cubic Mg$_{4}$TiSiO$_{8}$ (space group F$\bar{4}$3m, cubic) by PBEsol -> formation energy -2.88 eV/atom
cubic KCu$_{3}$MnS$_{4}$ (space group P$\bar{4}$3m, cubic), under biaxial strain of +1.5% in the (001) plane, other dimensions fixed by PBEsol -> density of states within about 0.2 eV of the Fermi level 0.584 states/eV per atom, spin polarisation near the Fermi level 100 %, largest spin moment on one atom 2.603 μB, energy relative to the unstrained cell 2.852 meV/atom, mean in-plane stress, positive in tension 1.556 GPa
cubic Co$_{3}$CdN (space group Pm$\bar{3}$m, cubic), spin polarisation off by PBEsol -> lattice constant a 3.767 Å, density 9.421 g/cm³, mean distance to the nearest neighbour 2.039 Å; vs measured: Co3CdN (Pm-3m): a = 3.842 Å (diffraction)
HfZr2TiO8 (space group Cm), at 12 GPa by PBE -> volume 12.9 Å³/atom
In4AlAs2Sb3 (space group Cm) by PBEsol -> lattice constant a 14.68 Å, lattice constant b 4.452 Å, lattice constant c 10.86 Å, density 5.392 g/cm³, mean distance to the nearest neighbour 2.630 Å, β of the conventional cell 119.7 °
monoclinic HfGeSiN$_{4}$ (space group Pm, monoclinic) by MACE-MPA-0 (machine-learned potential) -> shear modulus (Hill average) 29.42 GPa, Young's modulus (Hill average) 82.61 GPa, Poisson's ratio (Hill average) 0.404, longitudinal speed of sound in a polycrystal 5.518 km/s, transverse speed of sound in a polycrystal 2.214 km/s, elastic Debye temperature 315.5 K
brannerite-type ThTi$_{2}$O$_{6}$ by PBEsol -> lowest optical phonon at the zone centre (negative if imaginary) 107.9 cm⁻¹
SiO2 (space group P6422), -2.4% biaxial strain in the (0001) plane, other dimensions held by r2SCAN -> mean distance to the nearest neighbour 1.592 Å, shortest distance from O to its first shell of neighbours 1.592 Å, longest distance from O to its first shell of neighbours 1.592 Å
Mn2OSe (space group R-3m) by r2SCAN (remark: doubtful: it includes the strain energy of another functional's geometry) -> formation energy -1.06 eV/atom
monoclinic ordered Ge$_{1.5}$Si$_{1.5}$N$_{4}$ (space group C2, monoclinic), +2.4% uniaxial deformation along [001], cell otherwise fixed by PBEsol -> lowest optical phonon at the zone centre (negative if imaginary) 178.5 cm⁻¹, mean electronic relative permittivity 5.322
cubic NaPb (space group Pm$\bar{3}$m, cubic) by PBEsol -> bulk modulus 27 GPa
trigonal ordered W$_{0.75}$Mo$_{0.25}$STe (space group P3m1, trigonal), (0001)-plane biaxial strain: +1% by rev-vdW-DF2 -> volume 21.7 Å³/atom
tetragonal Si$_{2}$CGe (space group I$\bar{4}$2d, tetragonal), (001)-plane biaxial strain: -1% by GFN1-xTB (tight binding) (remark: doubtful) -> hole mass (harmonic mean over directions) 1.410 m_e
alpha-Rh$_{2}$O$_{3}$, (0001)-plane biaxial strain: +1.6% by SevenNet-0+D3(BJ) (machine-learned potential) -> energy relative to the unstrained cell 3.521 meV/atom, mean in-plane stress, positive in tension 3.121 GPa
orthorhombic YHf$_{2}$Zr (space group Pmm2, orthorhombic), +1.2% strain applied along the [001] axis by r2SCAN -> lowest optical phonon at the zone centre (negative if imaginary) 72.60 cm⁻¹
tetragonal GeZr$_{2}$TiO$_{8}$ (space group I$\bar{4}$, tetragonal) by WC -> volume 10.6 Å³/atom